Task: estimate the r2SCAN result for a Cs2Ni3S4(110) slab (Fmmm, No. 69) (10.1 Å thick).
Answer: highest spin magnetic moment among all atomic sites 0.730 Bohr magnetons

Task: estimate the r2SCAN result for Cs4IrO4 (C2/m).
Answer: highest spin magnetic moment among all atomic sites 1.671 Bohr magnetons

Task: estimate the BLYP result for a honeycomb layered Na3SbCo2O6(010) slab (4.5 Å thick).
Answer: highest spin magnetic moment among all atomic sites 2.457 Bohr magnetons

Task: estimate the PBEsol result for a LiVTiSe4(010) slab (Cm, No. 8) (6.9 Å thick).
Answer: highest spin magnetic moment among all atomic sites 1.766 Bohr magnetons

Q: What does PBEsol give for UPd2S4 (C2/c) (remark: doubtful: the moment doesn't fit the electron count, so bands are partly filled on this k-mesh)?
A: The highest spin magnetic moment among all atomic sites is 1.847 Bohr magnetons.

Task: estimate the TASK result for MgV2O5 (Cmcm, No. 63).
Answer: highest spin magnetic moment among all atomic sites 1.127 Bohr magnetons

Task: estimate the r2SCAN result for a K2MnI5(100) slab (I4mm, No. 107) (4.2 Å thick).
Answer: highest spin magnetic moment among all atomic sites 4.101 Bohr magnetons

Q: What does OFR2 give for UNCl (P4/nmm, No. 129)?
A: The highest spin magnetic moment among all atomic sites is 1.944 Bohr magnetons.

Task: estimate the r2SCAN result for a Sr2UCu2S5(010) slab (C2/m, No. 12) (3.9 Å thick).
Answer: highest spin magnetic moment among all atomic sites 1.919 Bohr magnetons

Q: What does r2SCAN give for C replacing O (C_O) (6-fold site) in Ba3SrTa2O9 (P-3m1, No. 164) (with 3.7% carbon) (remark: doubtful: differences from other cells or methods may come from unequal k-meshes, smearings or other settings)?
A: The highest spin magnetic moment among all atomic sites is 1.200 Bohr magnetons.

Q: What does r2SCAN+D3(BJ)-ATM give for S replacing N (S_N) in Na5MoNO4 (Cmcm, No. 63) (1/4 substitution) (remark: doubtful: differences from other cells or methods may come from unequal k-meshes, smearings or other settings)?
A: The highest spin magnetic moment among all atomic sites is 0.503 Bohr magnetons.

Task: estimate the PBEsol+SOC result for TiMnO4 (I-4m2, No. 119).
Answer: highest spin magnetic moment among all atomic sites 2.702 Bohr magnetons and maximum absolute local orbital moment 0.024 Bohr magnetons

Q: What does HSE06 give for Ba2MnO4 (I4/mmm, No. 139) (remark: not the ground state)?
A: The highest spin magnetic moment among all atomic sites is 2.766 Bohr magnetons.

Task: estimate the HSEsol result for Ca3FeO4 (Pm-3m, No. 221).
Answer: highest spin magnetic moment among all atomic sites 3.731 Bohr magnetons

Q: What does PBEsol give for LiMnO2 (Fddd)?
A: The highest spin magnetic moment among all atomic sites is 3.158 Bohr magnetons.
When LiMnO2 (Pmmn) is measured, the ordered moment is 3.69 μB (for Mn, 11 K, neutron powder diffraction).

Task: estimate the BEEF-vdW result for KNaOsCl6 (P312, No. 149).
Answer: highest spin magnetic moment among all atomic sites 1.459 Bohr magnetons

Task: estimate the PBEsol result for a GdS2(001) slab (P21/c, No. 14) (7.8 Å thick).
Answer: highest spin magnetic moment among all atomic sites 6.914 Bohr magnetons

Q: What does r2SCAN give for AgMnBr3 (C2/m, No. 12)?
A: The highest spin magnetic moment among all atomic sites is 4.499 Bohr magnetons.

Q: What does BEEF-vdW give for Cr replacing Ni (Cr_Ni) (site 1 of 2) in trilayer nickelate La4Ni3O8 (1/6 substitution) (remark: doubtful: differences from other cells or methods may come from unequal k-meshes, smearings or other settings)?
A: The highest spin magnetic moment among all atomic sites is 3.224 Bohr magnetons.

Q: What does PBEsol give for a FeAsO4(100) slab (Pmn21, No. 31) (8.7 Å thick) (remark: not the ground state)?
A: The highest spin magnetic moment among all atomic sites is 3.962 Bohr magnetons.

Task: estimate the rVV10 result for DySBr (Pmmn, No. 59).
Answer: highest spin magnetic moment among all atomic sites 4.841 Bohr magnetons

Q: What does r2SCAN give for ThNp3O4Se4 (I4mm)?
A: The highest spin magnetic moment among all atomic sites is 3.189 Bohr magnetons.

Task: estimate the r2SCAN+rVV10 result for BaFe2F8 (C2, No. 5).
Answer: highest spin magnetic moment among all atomic sites 4.105 Bohr magnetons

Q: What does HSE06 give for a HfFeIrGa(110) slab (F-43m, No. 216) (4.3 Å thick)?
A: The highest spin magnetic moment among all atomic sites is 2.774 Bohr magnetons.